DFT results

Mn2NiGaAl4 in Pmmm was studied in DFT-PBE, where its mass per unit volume equals 5.244 g/cm3, its ⟨dNN⟩ equals 2.610 Å, its lattice parameter a equals 2.803 Å, its b lattice parameter equals 5.542 Å, its c-axis length equals 7.057 Å and its mean distance d_avg of the 12 nearest atoms from the Ga site equals 2.740 Å.

Within DFT-PBEsol, cubic Co in Fm-3m is found to have an elastic stiffness constant C12 of 194.9 GPa, an elastic stiffness constant C44 of 164.1 GPa and a largest atomic spin magnetic moment of 1.584 Bohr magnetons. As measured, it has a C12 of 160 GPa (298 K) and a C44 of 92 GPa (298 K). As measured, Co (cubic close-packed (fcc), nanocrystalline, Fm-3m) has an ordered moment of 1.8 μB (film, 21.6 nm, for Co, 300 K, SQUID magnetometry).

NiAgAl3 in P3m1 (+1.2% biaxial strain in the (0001) plane) was studied in DFT (LDA), where its cell volume per atom equals 15 Å³ per atom.

Within rev-vdW-DF2, TaWS4 in P-6m2 (-1% biaxial strain in the (0001) plane) is found to have a N(E) within ~0.2 eV of EF of 0.389 states/eV per atom, an energy relative to the unstrained structure of 3.377 meV/atom and an avg. in-plane stress (+ = tension) of -2.920 GPa.

tetragonal CoRhNiAl3 in P4mm was studied in PET-OMat-S (machine-learned potential), where its formation energy per atom equals -0.8 eV atom⁻¹.

Within DFT-r2SCAN, orthorhombic Na9Ga4 in Cmcm is found to have a cell volume per atom of 26 Å³ per atom.

cubic Tl2SeBr6 in Fm-3m was studied in DFT-PBEsol (remark: without LO-TO splitting), where its highest optical phonon frequency at Γ equals 224 cm^-1.

cubic MnNiGaSn in F-43m was studied in PET-OMat-S (machine-learned potential), where its lowest optical phonon frequency at Γ (imaginary shown as negative) equals 84.68 cm^-1.

tetragonal TiGe2 in I4/mmm was studied in PET-MAD-S 1.6 (machine-learned potential), where its ΔE (vs. Fddd phase) equals 203.8 meV/atom.

Within DFT-PBEsol, monoclinic HfO2 in P21/c (biaxially strained by +2% in the (001) plane) is found to have an average electron effective mass of 1.49 m_e.

cubic AgCuPdSn in F-43m was studied in DFT-PBEsol, where its formation energy per atom equals -0.2 eV atom⁻¹.

Within DFT-PBE, MoCoNi2 in F-43m is found to have a computed band gap Eg of 0.0 eV.

Within DFT-HSE06, a sheet of ZrSe2 is found to have a computed band gap Eg of 1.1 eV.

orthorhombic FePtPdNi in Pmmm (biaxially strained by -2.4% in the (100) plane) was studied in DFT-PBEsol, where its lattice parameter a equals 3.727 Å, its b lattice parameter equals 3.697 Å, its c-axis length equals 3.717 Å, its mass per unit volume equals 13.49 g/cm3, its ⟨dNN⟩ equals 2.621 Å and its minimum first-shell coordination distance d_min of Pd equals 2.621 Å.

cubic CsPbBr3 (P = 0.5 GPa) was studied in DFT-HSE06, where its computed band gap Eg equals 2.2 eV.

orthorhombic Ba2Sb in Pnma was studied in DFT-PBE, where its N(E) within ~0.4 eV of EF equals 0.944 states/eV per atom.

In2AlN3 in P-3m1 was studied in WC, where its hole effective mass (harmonic mean over directions) equals 0.637 m_e.

monoclinic ordered Sn0.5Ge0.25Si0.25O2 in Pm was studied in SevenNet-0+D3(BJ) (machine-learned potential), where its Voigt–Reuss–Hill shear modulus equals 104.2 GPa and its VRH Young's modulus equals 270.4 GPa.

Within DFT-PBE, CrB-type SrSi (biaxially strained by +2.4% in the (100) plane) is found to have a lattice parameter a of 4.742 Å, a b lattice parameter of 11.66 Å, a c-axis length of 4.144 Å, a mass per unit volume of 3.353 g/cm3, a ⟨dNN⟩ of 2.902 Å and a minimum first-shell coordination distance d_min of Sr of 3.270 Å. Experiment gives SrSi (Cmcm) a = 4.83, b = 11.33, c = 4.04 Å (diffraction, on the paper's own axes). Experiment gives unstrained SrSi (CrB type (CaSi isotype), Cmcm) a density of 3.47 g/cm³ (single crystal, X-ray density).

Within PET-OMat-S (machine-learned potential), cubic YAg in Pm-3m is found to have a Voigt–Reuss–Hill shear modulus of 27.96 GPa, a VRH Young's modulus of 73.20 GPa, an elastic stiffness constant C11 of 96.31 GPa, an elastic stiffness constant C12 of 47.71 GPa, an elastic stiffness constant C44 of 30.70 GPa and a ν (Hill average) of 0.309. When it is measured, the C11 is 102.4 GPa (300 K, experiment quoted from Morris et al. 2004), the C12 is 54 GPa (300 K, experiment quoted from Morris et al. 2004) and the C44 is 37.2 GPa (300 K, experiment quoted from Morris et al. 2004).

Within DFT-PBE, trigonal TiCrN2 in P3m1 (-0.75% [0001] uniaxial strain) is found to have an avg. transverse strain εT of 0.273 %.

Within SevenNet-0 (machine-learned potential), tetragonal Ba2ZrNbO6 in P4/mmm is found to have a lowest optical phonon frequency at Γ (imaginary shown as negative) of 69.99 cm^-1.

Within MACE-MPA-0 (machine-learned potential), rhombohedral ordered InP0.25As0.75 in R3m is found to have a bulk modulus B of 56 GPa.

Within DFT-HSE06, a 2D form of CrOCl is found to have a computed band gap Eg of 3.4 eV.